DFT results

At the PBEsol level, tetragonal Cd<sub>2</sub>HgSeTe<sub>2</sub> (space group I-4m2) shows a cell parameter a of 4.516 Å, a lattice parameter c of 18.99 Å, a theoretical density of 6.513 g/cm3 and a mean nearest-neighbor separation of 2.737 Å.

According to r2SCAN, L12 ScGa<sub>3</sub> has a resistivity ρ at 300 K of 12.9 micro-ohm cm.

According to PBEsol, A15 V3Au (space group Pm-3n) has a volume per atom of 13.9 Å³/atom. In experiments on V3Au (Pm-3m), the volume is 15.57 Å³/atom (diffraction).

According to SCAN, trigonal GeSi<sub>3</sub> (space group P3m1) (uniaxially strained by -0.5% along [0001]) has a hole effective mass m<sub>h</sub>* harmonically averaged over directions of 0.218 m_0, a strain energy of 0.354 meV/atom and a uniaxial normal stress (compression negative) of -1.054 GPa.